Simulation summary

formula & symmetry & functional & effective isotropic shear modulus μ [GPa] & polycrystalline Young's modulus E [GPa] & Poisson's ratio of a randomly oriented polycrystal & elastic stiffness c11 [GPa] & elastic stiffness c12 [GPa] & elastic stiffness c13 [GPa] & measured \\
\hline
cubic Sc2O3 & Ia-3 & r2SCANh & 89.5 & 231 & 0.293 & 295 & 132 & 132 & shear modulus 90 GPa (cubic, 293 K), Young's modulus 220 GPa (cubic, 293 K), Poisson's ratio 0.288 (polycrystal, 99.8% dense, ultrasonic pulse-echo) \\